1. WSSe (P-3m1, no. 164), uniaxial strain ε = +1.2% along [1-100]: PBE+D3(BJ) cell parameter a 3.241 angstrom, unit-cell parameter c 12.44 angstrom, calculated density 8.717 g cm⁻³, mean nearest-neighbour distance 2.452 angstrom, min. S–1NN distance 2.413 angstrom, longest S–X distance (X = first-shell neighbor) 2.422 angstrom
2. Ti2GaAl (Cmmm): GGA-PBE cell parameter a 5.630 angstrom, length of lattice vector b 8.061 angstrom, unit-cell parameter c 2.824 angstrom, calculated density 4.988 g cm⁻³, mean nearest-neighbour distance 2.815 angstrom, min. Al–1NN distance 2.815 angstrom
3. orthorhombic CrVO₄, (010) biaxial strain, ε = +0.8%: GGA-PBEsol (remark: not the ground state) cell parameter a 5.577 angstrom, length of lattice vector b 8.156 angstrom, unit-cell parameter c 6.046 angstrom, calculated density 4.032 g cm⁻³, mean nearest-neighbour distance 1.752 angstrom, min. O–1NN distance 1.664 angstrom [expt.: CrVO4 (Cmcm): a = 5.568, b = 8.208, c = 5.977 Å (diffraction, on the paper's own axes)]
4. ordered Mg₀.₂₅Zn₀.₇₅S (P3m1, no. 156), (0001) biaxial strain, ε = +2%: GGA-PBEsol cell parameter a 3.908 angstrom, unit-cell parameter c 12.43 angstrom, calculated density 3.522 g cm⁻³, mean nearest-neighbour distance 2.345 angstrom, min. S–1NN distance 2.326 angstrom, longest S–X distance (X = first-shell neighbor) 2.459 angstrom
5. hexagonal GeSb₄Te₇: rVV10 cell parameter a 4.378 angstrom, unit-cell parameter c 23.94 angstrom, calculated density 6.071 g cm⁻³, mean nearest-neighbour distance 3.073 angstrom [expt.: a = 4.27, c = 23.84 Å (powder, X-ray diffraction), density 6.503 g/cm³ (trigonal, calculated from lattice parameters)]
6. half-Heusler YPdBi: GGA-PBE cell parameter a 6.721 angstrom, calculated density 8.845 g cm⁻³, mean nearest-neighbour distance 2.910 angstrom, min. Bi–1NN distance 2.910 angstrom, longest Bi–X distance (X = first-shell neighbor) 2.910 angstrom [expt.: a = 6.638 Å (half-Heusler C1b, powder XRD)]
7. ordered Sn₀.₆Ge₀.₄ (P4/mbm, no. 127), uniaxial strain ε = +1% along [110]: r²SCAN cell parameter a 7.983 angstrom, unit-cell parameter c 3.772 angstrom, calculated density 6.928 g cm⁻³, mean nearest-neighbour distance 3.002 angstrom, min. Ge–1NN distance 2.992 angstrom, average Poisson strain -0.375 %
8. BiSbI6 (R3): PBE+D3(BJ) cell parameter a 7.458 angstrom, unit-cell parameter c 20.56 angstrom, calculated density 5.495 g cm⁻³, mean nearest-neighbour distance 3.041 angstrom
9. beta-Sn3N4 (P63/m): GGA-PBE cell parameter a 8.941 angstrom, unit-cell parameter c 3.471 angstrom, calculated density 5.696 g cm⁻³, mean nearest-neighbour distance 2.052 angstrom [expt.: Sn3N4 (γ, spinel, Fd-3m): density 7.42 g/cm³]
10. ilmenite TiFeO₃ (R-3, no. 148): GGA-PBE cell parameter a 5.084 angstrom, unit-cell parameter c 14.09 angstrom, calculated density 4.791 g cm⁻³, mean nearest-neighbour distance 1.935 angstrom [expt.: a = 5.088, c = 14.18 Å (ilmenite, 298 K, neutron diffraction), density 4.7 g/cm³ (ilmenite, specific gravity)]
11. ordered InSe₀.₅S₀.₅ (R3m, no. 160), uniaxial strain ε = -1.5% along [0001]: PBE+D3(BJ) cell parameter a 3.970 angstrom, unit-cell parameter c 24.16 angstrom, calculated density 5.145 g cm⁻³, mean nearest-neighbour distance 2.598 angstrom, min. S–1NN distance 2.555 angstrom, longest S–X distance (X = first-shell neighbor) 2.555 angstrom
12. Li₆NBr₃ (Fm-3m, no. 225), external pressure of 12 GPa: GGA-PBEsol cell parameter a 8.172 angstrom, calculated density 3.595 g cm⁻³, mean nearest-neighbour distance 2.063 angstrom, min. Li–1NN distance 1.791 angstrom, longest Li–X distance (X = first-shell neighbor) 1.791 angstrom, ΔV/V -22.09 % [expt.: Li6NBr3 (Fm-3m) at ambient pressure: a = 8.895 Å (diffraction)]
13. Ti₃Nb₂Cr₃N₈ (Pm, no. 6), (010) biaxial strain, ε = +2.4%: GGA-PBEsol cell parameter a 5.342 angstrom, length of lattice vector b 2.941 angstrom, unit-cell parameter c 9.917 angstrom, calculated density 6.476 g cm⁻³, mean nearest-neighbour distance 2.076 angstrom, min. Ti–1NN distance 2.071 angstrom
14. ordered W₀.₇₅Mo₀.₂₅Si₂ (C2/m, no. 12), (010) biaxial strain, ε = +3%: GGA-PBEsol cell parameter a 9.307 angstrom, length of lattice vector b 8.965 angstrom, unit-cell parameter c 4.653 angstrom, calculated density 8.602 g cm⁻³, mean nearest-neighbour distance 2.602 angstrom, min. Si–1NN distance 2.600 angstrom
15. GaAl₂PAs₂ (P3m1, no. 156), (0001) biaxial strain, ε = -1%: GGA-PBEsol cell parameter a 3.922 angstrom, unit-cell parameter c 9.757 angstrom, calculated density 3.891 g cm⁻³, mean nearest-neighbour distance 2.397 angstrom, min. P–1NN distance 2.360 angstrom, longest P–X distance (X = first-shell neighbor) 2.386 angstrom
16. Rb2MgFe3F12 (C2/m): PBE+U cell parameter a 12.70 angstrom, length of lattice vector b 7.460 angstrom, unit-cell parameter c 7.404 angstrom, conventional unit-cell parameter β 124.2 deg
17. ordered Sc₀.₅Al₀.₅N (P4/mmm, no. 123): GGA-PBEsol cell parameter a 3.034 angstrom, unit-cell parameter c 4.310 angstrom, calculated density 4.182 g cm⁻³, mean nearest-neighbour distance 2.146 angstrom
18. TiVO₄, two-dimensional (2D) nanosheet, -1.5% in-plane uniaxial strain perpendicular to the shortest lattice vector: GGA-PBEsol cell parameter a 2.922 angstrom, length of lattice vector b 4.999 angstrom, mean nearest-neighbour distance 1.929 angstrom, thickness excluding van der Waals radii 1.957 angstrom, min. Ti–1NN distance 1.951 angstrom, longest Ti–X distance (X = first-shell neighbor) 1.953 angstrom
19. Ba3Sn2RuO9 (P-3m1): GGA-PBEsol cell parameter a 5.775 angstrom, unit-cell parameter c 7.081 angstrom, calculated density 7.262 g cm⁻³, mean nearest-neighbour distance 2.195 angstrom
20. CrSi2-type HfSn₂, (0001) biaxial strain, ε = -1.2%: r²SCAN cell parameter a 5.445 angstrom, unit-cell parameter c 7.651 angstrom, calculated density 10.55 g cm⁻³, mean nearest-neighbour distance 2.995 angstrom, min. Sn–1NN distance 2.995 angstrom, longest Sn–X distance (X = first-shell neighbor) 3.150 angstrom [expt.: unstrained HfSn2 (P6422): a = 5.487, c = 7.625 Å]
21. PbSn (F222, no. 22), (100) biaxial strain, ε = -0.5%: GGA-PBEsol cell parameter a 3.216 angstrom, length of lattice vector b 8.408 angstrom, unit-cell parameter c 42.78 angstrom, calculated density 9.357 g cm⁻³, mean nearest-neighbour distance 3.081 angstrom, min. Pb–1NN distance 3.087 angstrom
22. SnBiSbTe₄, two-dimensional (2D) nanosheet: LDA cell parameter a 4.283 angstrom, mean nearest-neighbour distance 3.028 angstrom, thickness excluding van der Waals radii 11.01 angstrom
23. ordered In₀.₅Al₀.₅N (P3m1, no. 156): GGA-PBE cell parameter a 3.336 angstrom, unit-cell parameter c 5.494 angstrom, calculated density 5.324 g cm⁻³, mean nearest-neighbour distance 1.969 angstrom, min. Al–1NN distance 1.881 angstrom, longest Al–X distance (X = first-shell neighbor) 2.003 angstrom
24. Nb₂W₂Mo (I4/mmm, no. 139), (001) biaxial strain, ε = +1.5%: LDA cell parameter a 3.217 angstrom, unit-cell parameter c 15.76 angstrom, calculated density 13.23 g cm⁻³, mean nearest-neighbour distance 2.746 angstrom, min. Mo–1NN distance 2.759 angstrom, longest Mo–X distance (X = first-shell neighbor) 2.759 angstrom
25. Ta2InSnS4 (P-6m2), +1.5% uniaxial strain along [0001]: GGA-PBEsol cell parameter a 3.280 angstrom, unit-cell parameter c 35.45 angstrom, calculated density 7.276 g cm⁻³, mean nearest-neighbour distance 2.556 angstrom, min. Sn–1NN distance 2.814 angstrom, longest Sn–X distance (X = first-shell neighbor) 2.848 angstrom
26. Pt2TlS3 (P-3m1), -1.5% biaxial strain in the (0001) plane: GGA-PBE cell parameter a 7.094 angstrom, unit-cell parameter c 6.391 angstrom, calculated density 8.236 g cm⁻³, mean nearest-neighbour distance 2.485 angstrom, min. S–1NN distance 2.354 angstrom, longest S–X distance (X = first-shell neighbor) 2.401 angstrom
27. ZnPb₂SnO₅ (P3m1, no. 156): rev-vdW-DF2 cell parameter a 3.351 angstrom, unit-cell parameter c 14.81 angstrom, calculated density 7.823 g cm⁻³, mean nearest-neighbour distance 2.157 angstrom, min. Sn–1NN distance 2.133 angstrom, longest Sn–X distance (X = first-shell neighbor) 2.194 angstrom
28. ordered Ge₀.₂₅Si₀.₇₅O₂ (P3, no. 143), (0001) biaxial strain, ε = -1%: r²SCAN cell parameter a 5.015 angstrom, unit-cell parameter c 8.747 angstrom, calculated density 2.483 g cm⁻³, mean nearest-neighbour distance 1.618 angstrom, min. O–1NN distance 1.602 angstrom, longest O–X distance (X = first-shell neighbor) 1.733 angstrom
29. Pb₄SnSe₅ (I4/mmm, no. 139): GGA-PBEsol cell parameter a 4.288 angstrom, unit-cell parameter c 30.33 angstrom, calculated density 7.993 g cm⁻³, mean nearest-neighbour distance 3.011 angstrom
30. HfZrO4 (P-4m2), +1% biaxial strain in the (001) plane: GGA-PBE cell parameter a 3.641 angstrom, unit-cell parameter c 5.234 angstrom, calculated density 7.984 g cm⁻³, mean nearest-neighbour distance 2.081 angstrom, min. Hf–1NN distance 2.076 angstrom, longest Hf–X distance (X = first-shell neighbor) 2.076 angstrom
31. TaWS₂Se₂ (P3m1, no. 156): PBE+D3(BJ) cell parameter a 3.287 angstrom, unit-cell parameter c 24.77 angstrom, calculated density 8.410 g cm⁻³, mean nearest-neighbour distance 2.491 angstrom, min. S–1NN distance 2.426 angstrom, longest S–X distance (X = first-shell neighbor) 2.448 angstrom
32. PbHgTe2 (R-3m), at 2 GPa: r²SCAN cell parameter a 4.424 angstrom, unit-cell parameter c 21.38 angstrom, calculated density 9.113 g cm⁻³, mean nearest-neighbour distance 3.085 angstrom, min. Te–1NN distance 3.054 angstrom, longest Te–X distance (X = first-shell neighbor) 3.177 angstrom